{"formula": "Pb2SeTe", "sg": "R3m", "xc": "DFT (PBEsol)", "remark": "without LO-TO splitting", "highest zone-center phonon frequency [cm⁻¹]": 155}
{"formula": "ordered ZnS0.6Se0.4", "sg": "#160", "xc": "DFT (PBEsol)", "remark": "without LO-TO splitting", "highest zone-center phonon frequency [cm⁻¹]": 332}
{"formula": "ordered BaS0.5Te0.5", "sg": "#123", "xc": "HSE06 hybrid DFT", "remark": "without LO-TO splitting", "highest zone-center phonon frequency [cm⁻¹]": 133}
{"formula": "Y3PdAg2 intermetallic", "sg": "#164", "xc": "DFT (PBEsol)", "remark": "without LO-TO splitting", "highest zone-center phonon frequency [cm⁻¹]": 155}
{"formula": "cassiterite (SnO2)", "case": "(100) biaxial strain, ε_∥ = +3%, ε_⊥ = 0", "xc": "DFT (PBEsol)", "remark": "without LO-TO splitting", "highest zone-center phonon frequency [cm⁻¹]": 664, "measured": "unstrained SnO2 (rutile, P42/mnm): highest zone-centre phonon = 776 cm⁻¹ (single crystal, B2g, Raman)"}
{"formula": "Zn6SeTe5", "sg": "P3m1", "xc": "r2SCAN meta-GGA", "remark": "without LO-TO splitting", "highest zone-center phonon frequency [cm⁻¹]": 222}
{"formula": "BaSr2In intermetallic", "sg": "#139", "xc": "HSE06 hybrid DFT", "remark": "without LO-TO splitting", "highest zone-center phonon frequency [cm⁻¹]": 103}
{"formula": "AlBNAs", "sg": "#160", "xc": "PET-OMAD-S (machine-learned potential)", "remark": "without LO-TO splitting", "highest zone-center phonon frequency [cm⁻¹]": 851}
{"formula": "ScAl2N3 (scandium aluminum nitride)", "sg": "#44", "xc": "DFT (PBEsol)", "remark": "without LO-TO splitting", "highest zone-center phonon frequency [cm⁻¹]": 677}
{"formula": "GeBi2Te4", "sg": "#166", "case": "under uniaxial strain of +1.5% in the [1-100] direction, other dimensions fixed", "xc": "r2SCAN+rVV10", "remark": "without LO-TO splitting", "highest zone-center phonon frequency [cm⁻¹]": 150, "measured": "unstrained GeBi2Te4 (R-3m): highest zone-centre phonon = 152 cm⁻¹ (single crystal, 300 K, Raman scattering)"}
{"formula": "Sb3As", "sg": "#166", "xc": "SOGGA", "remark": "doubtful: it relaxed to a cell whose proportions differ from the given one's by over 8%; without LO-TO splitting", "highest zone-center phonon frequency [cm⁻¹]": 162}
{"formula": "TaCo2Ni intermetallic", "sg": "#123", "xc": "r2SCAN meta-GGA", "remark": "without LO-TO splitting", "highest zone-center phonon frequency [cm⁻¹]": 277}
{"formula": "ordered Mg0.375Zn0.625S0.625Te0.375", "sg": "#156", "xc": "r2SCAN meta-GGA", "remark": "without LO-TO splitting", "highest zone-center phonon frequency [cm⁻¹]": 385}
{"formula": "ordered CdGeAs0.5P1.5", "sg": "#5", "case": "under uniaxial strain of +2% in the [100] direction", "xc": "HSE06 hybrid DFT", "remark": "without LO-TO splitting", "highest zone-center phonon frequency [cm⁻¹]": 376}
{"formula": "ordered Cs0.2K0.8H", "sg": "#12", "case": "(001) biaxial strain, ε = -0.5%", "xc": "DFT (PBEsol)", "remark": "without LO-TO splitting", "highest zone-center phonon frequency [cm⁻¹]": 754}
{"formula": "Y6WO12 (yttrium tungsten oxide)", "sg": "#148", "case": "under uniaxial strain of +1.2% in the [0001] direction", "xc": "DFT (PBEsol)", "remark": "without LO-TO splitting", "highest zone-center phonon frequency [cm⁻¹]": 774}
{"formula": "L12 HfPt3", "case": "(001) biaxial strain, ε_∥ = -2.25%, ε_⊥ = 0", "xc": "r2SCAN meta-GGA", "remark": "without LO-TO splitting", "highest zone-center phonon frequency [cm⁻¹]": 188}
{"formula": "Au5ZnAl2 intermetallic", "sg": "#65", "xc": "SevenNet-l3i5 (machine-learned potential)", "remark": "doubtful: it relaxed to a cell whose proportions differ from the given one's by over 8%; without LO-TO splitting", "highest zone-center phonon frequency [cm⁻¹]": 184}
{"formula": "Heusler TiCu2Al", "case": "under uniaxial strain of +3% in the [110] direction, other dimensions fixed", "xc": "PET-OMat-S (machine-learned potential)", "remark": "without LO-TO splitting", "highest zone-center phonon frequency [cm⁻¹]": 280}
{"formula": "BaMgAg", "sg": "P-6m2", "xc": "r2SCAN meta-GGA", "remark": "without LO-TO splitting", "highest zone-center phonon frequency [cm⁻¹]": 196}
{"formula": "SnPtS2Te2", "sg": "#10", "case": "under uniaxial strain of -1.2% in the [100] direction", "xc": "HSE06+D3(BJ)", "remark": "without LO-TO splitting", "highest zone-center phonon frequency [cm⁻¹]": 326}
{"formula": "ordered Ga0.5Al0.5P0.75Sb0.25", "sg": "#5", "xc": "BEEF-vdW", "remark": "without LO-TO splitting", "highest zone-center phonon frequency [cm⁻¹]": 421}
{"formula": "Ca4PTe2Cl", "sg": "#139", "xc": "r2SCAN meta-GGA", "remark": "without LO-TO splitting", "highest zone-center phonon frequency [cm⁻¹]": 305}
{"formula": "Cd2SiO4", "sg": "#139", "xc": "DFT (PBEsol)", "remark": "without LO-TO splitting", "highest zone-center phonon frequency [cm⁻¹]": 791}